Computed values

Formula & Symmetry & System & Method & Volume [Å³ per atom] & observed \\
\hline
orthorhombic Au$_4$Sr$_4$AsP$_3$ & Imm2 & - & DFT (PBEsol) & 24 & - \\
monoclinic InAl$_4$NPAs$_3$ & Cm & - & PET-MAD-S 1.6 (machine-learned potential) & 20 & - \\
rhombohedral ZrSrN$_2$ & R$\bar{3}$m & +1.2% (0001) biaxial strain & DFT (PBEsol) & 15 & - \\
orthorhombic Au$_2$Cs$_4$SbAs & Amm2 & - & DFT-LDA & 35 & - \\
orthorhombic TiSc$_2$O$_5$ & Cmc2$_1$ & - & HSE06 hybrid DFT & 12 & - \\
cubic Lu$_4$NO$_3$ & Pm$\bar{3}$m & - & OFR2 & 13 & - \\
MgGa2Ge & P4/mmm & - & PET-OMAD-S (machine-learned potential) & 18 & - \\
orthorhombic GaCuRhCa$_2$ & Imm2 & external pressure of 2 GPa & r2SCAN+SOC & 20 & - \\
orthorhombic strontium orthostannate & Cmce & external pressure of 10 GPa & AM05 & 14 & - \\
orthorhombic CoIrW$_2$ & Pmmm & - & r2SCAN meta-GGA & 14 & - \\
rhombohedral Na$_3$PS$_3$ & R3m & - & SevenNet-l3i5 (machine-learned potential) & 23 & - \\
tetragonal Ru$_2$HfP$_2$ & I4/mmm & - & r2SCAN meta-GGA & 14 & - \\
cubic CuRuRhTa & F$\bar{4}$3m & - & HSE06 hybrid DFT & 14 & - \\
CaMnSi2O6 & R-3 & -1% uniaxial strain along [11-20] & r2SCAN+rVV10 & 12 & unstrained CaMnSi2O6 (C2/c): volume = 11.65 Å³/atom (diffraction) \\
Ti2ZnSn & P4/mmm & - & r2SCAN+rVV10 & 17 & - \\
tetragonal KC$_2$S$_2$ & I4/mmm & - & r2SCAN meta-GGA & 25 & - \\
triclinic GaScAg$_2$SSe$_3$ & P1 & - & SevenNet-l3i5 (machine-learned potential) & 26 & - \\
orthorhombic ordered GaP$_{0.8}$Sb$_{0.2}$ & Imm2 & - & DFT (PBEsol) & 22 & - \\
tetragonal YSc$_6$N$_7$ & I4/mmm & - & N12 & 11 & - \\
zinc-blende BeS & F-43m & +2% biaxial strain in the (110) plane & r2SCAN+D3(BJ)-ATM & 15 & - \\
tetragonal MgBaSe$_2$ & P4/mmm & - & DFT (PBEsol) & 29 & - \\
Ba2SrNBi & P4/mmm & - & optPBE-vdW & 33 & - \\
CuAu-ordered Ga$_{0.5}$Al$_{0.5}$As & - & external pressure of 2 GPa & PET-OMat-S (machine-learned potential) & 23 & - \\
Sr3P2 & P-3m1 & - & DFT (PBEsol) & 29 & - \\
hexagonal Al$_6$LuY & P$\bar{6}$m2 & - & r2SCAN+SOC & 19 & - \\
trigonal Al$_3$AsSb$_2$ & P3m1 & - & MS0 & 27 & - \\
C11b Cr2Al & I4/mmm & +1.6% biaxial strain in the (110) plane & optB88-vdW & 13 & - \\
zinc-blende cadmium selenide & F$\bar{4}$3m & - & r2SCAN+D3(BJ)-ATM & 28 & CdSe (P63mc): volume = 28.05 Å³/atom (diffraction) \\
tetragonal Ba$_4$SbSe$_2$Br & I4/mmm & - & PET-OMAD-S (machine-learned potential) & 38 & - \\
cubic rubidium hexafluoronickelate(IV) & Fm$\bar{3}$m & - & DFT (PBEsol) & 17 & volume = 16.83 Å³/atom (diffraction) \\
tetragonal BiNd$_2$O$_2$ & I4/mmm & - & HSE06 hybrid DFT & 23 & - \\
tetragonal AuK$_5$O$_2$S & P4/mmm & - & HSE06 hybrid DFT & 28 & - \\